Simulation summary

DFT-PBEsol run on molybdenum tin oxide MoSnO4 [P213] (remark: without LO-TO splitting) finished: top zone-centre optical mode = 916 1/cm; vs expt.: MoSnO4 (P213): highest zone-centre phonon = 911 cm⁻¹ (nanostructure, Raman)
PET-MAD-S 1.6 (machine-learned potential) run on lithium iridium sulfide LiIrS2 [R-3m] finished: V/N = 16 Å³/atom
PET-MAD-S 1.6 (machine-learned potential) run on V4InSnC2 [P-6m2] finished: second-order elastic constant C44 = 95.01 GPa, Poisson's ratio from the Hill-averaged bulk and shear moduli = 0.255, polycrystalline longitudinal sound velocity = 5.922 km/s, polycrystalline shear wave velocity = 3.397 km/s, Θ_D (elastic) = 473.3 K
r²SCAN+rVV10 run on FrOsF6 [R-3m] finished: magnetization M = 0.4 μB per atom
DFT-PBEsol run on Ca2ZnCd3Ga2Al2 [C2], +0.75% shear strain between [001] and [010] (remark: without LO-TO splitting) finished: top zone-centre optical mode = 266 1/cm
r²SCAN+SOC run on Ta3W2Mo [Cmmm] finished: theoretical E_gap = 0.0 eV
RS-DDH run on WO3 [P4/nmm], -3.6% biaxial strain in the (100) plane, other dimensions held finished: theoretical E_gap = 2.0 eV; vs expt.: unstrained WO3 (P21/c): band gap = 2.7 eV (indirect)
DFT-HSE06 run on GeSi9C2 [Pmm2] (remark: doubtful) finished: theoretical E_gap = 0.2 eV
DFT (LDA) run on La-Pd-Zn compound La2PdZn [Amm2] finished: near-Fermi-level density of states (DOS, window half-width ≈ 0.2 eV) = 1.079 states/eV per atom, average band velocity magnitude at E_F = 2.381 10⁵ m/s
r²SCAN+D3(BJ) run on InSbSe3 [Cmc21] finished: V/N = 27 Å³/atom
PET-OMat-S (machine-learned potential) run on lutetium titanium niobium germanide Lu2TiNbGe2 [P-4m2] finished: second-order elastic constant C44 = 54.86 GPa, Poisson's ratio from the Hill-averaged bulk and shear moduli = 0.279, polycrystalline longitudinal sound velocity = 4.290 km/s, polycrystalline shear wave velocity = 2.374 km/s, Θ_D (elastic) = 289.0 K
rVV10 run on hafnium platinum sulfide HfPt3S8 [P-3m1], on the lattice of TiPt3S8 (remark: without LO-TO splitting) finished: top zone-centre optical mode = 330 1/cm
SCAN run on Pb2Sn4Se5Te [P3m1] (remark: doubtful: it includes the strain energy of another functional's geometry) finished: formation enthalpy = -0.4 eV atom⁻¹
GW (G0W0 from HSE06) run on Sr3Ti2ZrO9 [P-3m1], +2.4% biaxial strain in the (0001) plane finished: theoretical smallest valence-to-conduction band gap at the same k-point = 4.218 eV
BLYP run on CuSc3P2Te2 [P-4m2] (remark: doubtful: it includes the strain energy of another functional's geometry) finished: formation enthalpy = -0.9 eV atom⁻¹
DFT-HSE06 run on Nb4Ni [Fmmm] (remark: without LO-TO splitting) finished: top zone-centre optical mode = 235 1/cm